Compound & Symmetry & System & Theory & Remark & Highest optical phonon frequency at Γ [cm^-1] & expt. \\
\hline
trigonal Mo3N6TiZr2 & P312 & - & PET-OMat-S (machine-learned potential) & without LO-TO splitting & 589 & - \\
trigonal FeSc5Te6 & P-31m & - & PBEsol & without LO-TO splitting & 246 & - \\
CdMg3TeSSe2 & Amm2 & - & PBEsol & without LO-TO splitting & 317 & - \\
Zn2SSe & I-42d & +0.5% biaxial strain in the (110) plane & HSE06 & without LO-TO splitting & 304 & - \\
Ba4N2HBr & R-3m & - & r²SCAN & without LO-TO splitting & 727 & - \\
InGaAl2N4 & I-4 & +3% biaxial strain in the (001) plane & r²SCAN & without LO-TO splitting & 703 & - \\
NbPd2 & Immm & - & HSE06 & without LO-TO splitting & 199 & - \\
tetragonal Ga2Te3 & I41md & +1.5% equibiaxial strain in (001), other strain components zero & PBEsol & without LO-TO splitting & 248 & - \\
orthorhombic CClN & Pmmn & 6 GPa & PET-OMAD-S+D3(BJ) (machine-learned potential) & without LO-TO splitting & 2243 & CClN (Pmmn) at ambient pressure: highest zone-centre phonon = 2210 cm⁻¹ (polycrystal, 78 K, Raman) \\
tetragonal CdCl2Tl2 & I4/mmm & - & PET-MAD-S 1.6 (machine-learned potential) & without LO-TO splitting & 141 & - \\
orthorhombic CMo2Si & Imm2 & - & HSE06 & without LO-TO splitting & 562 & - \\
tetragonal Au2SiTe4Zn & I-4 & - & r²SCAN & without LO-TO splitting & 325 & - \\
orthorhombic RhW & Pmma & - & PET-OMAD-S (machine-learned potential) & without LO-TO splitting & 209 & - \\
Ni3InSi2 & P6/mmm & - & MACE-MPA-0 (machine-learned potential) & without LO-TO splitting & 351 & - \\
cubic Au2GaSc & Fm-3m & - & PBEsol & without LO-TO splitting & 202 & - \\
orthorhombic Ag2Cl3Cs & Immm & - & r²SCAN & without LO-TO splitting & 221 & - \\
orthorhombic B3V2 & Cmcm & uniaxially strained by +3% along [100], zero transverse strain & PET-OMat-S (machine-learned potential) & without LO-TO splitting & 906 & - \\
triclinic As4SSe & P-1 & - & rVV10 & without LO-TO splitting & 342 & - \\
B8 AlP & - & 2 GPa & optB88-vdW & without LO-TO splitting & 441 & - \\
AlS & P63/mmc & on the lattice of GaS & HSE06+D3 & without LO-TO splitting & 505 & - \\
monoclinic HfO8Si3 & C2/m & - & PBEsol & without LO-TO splitting & 881 & - \\
PTeS2 & P1 & - & rVV10 & without LO-TO splitting & 439 & - \\
tetragonal CuGe2PdSr & I-4m2 & 12 GPa & PET-OMAD-S (machine-learned potential) & without LO-TO splitting & 261 & - \\
trigonal Cd4Hg2STe5 & P3m1 & +1% (0001) biaxial strain & PET-OMAD-S (machine-learned potential) & without LO-TO splitting & 262 & - \\
Ru2RhNiAl4 & Pmm2 & - & MACE-MPA-0 (machine-learned potential) & without LO-TO splitting & 366 & - \\
BaCo2Sb2 & I4/mmm & on the lattice of BaRh2Sb2 & HSE06 & doubtful: the run may have ended in a false, metastable or unconverged electronic or spin state; without LO-TO splitting & 254 & - \\
orthorhombic In2MoO8Se & Cmmm & - & MACE-MPA-0 (machine-learned potential) & without LO-TO splitting & 760 & - \\
rhombohedral C2SiZr & R3m & - & PBEsol & without LO-TO splitting & 764 & - \\
rhombohedral C2GeSi11 & R3m & under uniaxial strain of -2.4% in the [0001] direction & PBEsol & without LO-TO splitting & 741 & - \\
frankdicksonite (BaF2) & - & - & PET-OMat-S (machine-learned potential) & without LO-TO splitting & 236 & highest zone-centre phonon = 240.9 cm⁻¹ (fluorite, single crystal, 300 K, Raman spectroscopy) \\
cubic BaCaO6RaSe & F-43m & - & PBEsol & without LO-TO splitting & 690 & - \\
BaLuO6Br & P312 & - & r²SCAN & without LO-TO splitting & 633 & - \\